First-principles data

| Crystal | Space group | Case | measured | Functional | Remark | Result |
|---|---|---|---|---|---|---|
| monoclinic CrGe4V3Zr4 | C2/m | - | - | SevenNet-0 (machine-learned potential) | - | elastic Debye temperature 308.1 K |
| cubic BiIn4N3 | P-43m | - | - | HSE06 | - | computed band gap 0.00 eV |
| triclinic Ag2AlGaS3Te | P1 | - | - | r2SCAN | doubtful | hole mass (harmonic mean over directions) 0.477 m_e |
| rhombohedral AuLaO2 | R-3m | constrained to the AgLaO2 lattice | - | HSE06 | - | computed band gap 4.00 eV |
| tetragonal AlIr2YZr | I-4m2 | uniaxial strain ∥ [001]: -2.4% | - | r2SCAN | - | lattice constant a 4.173 Å; lattice constant c 11.38 Å; density 9.919 g/cm³; mean distance to the nearest neighbour 2.701 Å; shortest distance from Al to its first shell of neighbours 2.616 Å; longest distance from Al to its first shell of neighbours 2.951 Å |
| rhombohedral Se5Sn3Te | R3 | biaxial ε_∥ = -1.5%, (0001) plane | - | rVV10 | - | lowest optical phonon at the zone centre (negative if imaginary) 47.81 cm⁻¹ |
| tetragonal Cu4Sn | I4/m | - | - | optB88-vdW | - | density of states within about 0.2 eV of the Fermi level 0.263 states/eV per atom |
| Ca2PtH4 | I4/mmm | - | - | PBEsol | - | bulk modulus 59 GPa |
| CaO | - | uniaxial strain ∥ [110]: +0.8% | unstrained CaO (lime, periclase group, Fm-3m): density = 3.345 g/cm³ | r2SCAN | - | density 3.364 g/cm³; mean distance to the nearest neighbour 2.394 Å; shortest distance from Ca to its first shell of neighbours 2.394 Å; longest distance from Ca to its first shell of neighbours 2.405 Å; mean transverse strain -0.174 % |
| tetragonal LaPtScSi2 | I-4m2 | - | - | PBEsol | - | bulk modulus 118 GPa |
| tetragonal AgBeCuGeTe4 | I-4 | - | - | r2SCAN | - | volume 27.3 Å³ per atom |
| AsS2 | P21 | - | - | r2SCAN+D3(BJ) | - | volume 22.8 Å³ per atom |
| monoclinic Ca2O6ScW | C2/m | - | - | LDA | - | volume 11.7 Å³ per atom |
| hexagonal Ag2Hf | P6/mmm | - | - | r2SCAN | - | density of states within about 0.2 eV of the Fermi level 0.584 states/eV per atom; mean Fermi velocity 5.585 10⁵ m/s; Drude plasma energy (mean over directions) 5.369 eV; Drude plasma energy (in the basal plane) 4.833 eV; Drude plasma energy (along c) 6.305 eV; resistivity times mean free path, ρλ (mean over directions) 10.83 10⁻¹⁶ Ω m² |
| GaSCl | P21/m | - | - | HSE06+BSE | - | binding energy of the lowest direct exciton 1.002 eV; energy of the lowest bright exciton 3.556 eV; refractive index at 589 nm with excitons 2.097 |
| tetragonal Cs3H4KPt2 | P-4m2 | - | - | HSE06 | - | computed band gap 2.46 eV |
| monoclinic Mg2Se3SiTe | Cm | - | - | HLE16 | - | mean electron mass 1.21 electron masses |
| monoclinic KNa2RbTe4Zr | P2 | - | - | PBEsol | - | volume 41.0 Å³ per atom |
| trigonal BiCsHY | P3m1 | - | - | r2SCAN | - | energy of formation -0.61 eV per atom |
| orthorhombic Br3I2In4Tl | Imm2 | - | - | HSE06 | - | energy of mixing from TlIn4I5 and TlIn4Br5 in the Immm structure 7.763 meV/atom |
| rhombohedral AlAs5Ga3In | R3m | - | - | r2SCAN | - | hole mass (harmonic mean over directions) 0.150 m_e |
| triclinic Br2Cl4InTl | P1 | - | - | LDA | doubtful | hole mass (harmonic mean over directions) 2.587 m_e |
| rhombohedral Al5N2P2Sb | R3m | uniaxial strain ∥ [11-20]: +2.25% | - | PBEsol | - | density of states within about 0.2 eV of the Fermi level 0.211 states/eV per atom; uniaxial stress, positive in tension 2.373 GPa |
| rhombohedral C4MoNb2V | R3m | - | - | PBEsol | - | energy of formation -0.41 eV per atom |
| NbPdS2 | R-3m | - | - | PET-OMat-S (machine-learned potential) | - | bulk modulus 97 GPa |
| orthorhombic S | Cmme | - | S (Fddd): highest zone-centre phonon = 477 cm⁻¹ (the highest of the modes with A_g symmetry, below 20 K, by vibrational spectroscopy) | r2SCAN+D3(BJ) | without LO-TO splitting | top optical phonon 749 cm⁻¹ |
| monoclinic HfNi | P2_1/m | - | - | BEEF-vdW | without LO-TO splitting | top optical phonon 219 cm⁻¹ |
| tetragonal MnSi2 | I4/mcm | - | - | r2SCAN | without LO-TO splitting | top optical phonon 421 cm⁻¹ |
| cubic Mo3Pd | Pm-3n | - | - | mBEEF | - | density of states within about 0.2 eV of the Fermi level 0.945 states/eV per atom |
| orthorhombic Ir2Pt | Immm | constrained to the Ir2Ni lattice | - | r2SCAN+SOC | - | density of states within about 0.2 eV of the Fermi level 0.933 states/eV per atom; mean Fermi velocity 5.281 10⁵ m/s |
| monoclinic BiSbTe3 | Cm | - | - | HISS | - | computed band gap 0.60 eV |
| C40 Si2V | P6_222 | (11-20) biaxial strain, ε_∥ = +2%, ε_⊥ = 0 | - | MS0 | - | density of states within about 0.2 eV of the Fermi level 0.551 states/eV per atom; energy relative to the unstrained cell 15.66 meV/atom; mean in-plane stress, positive in tension 9.235 GPa |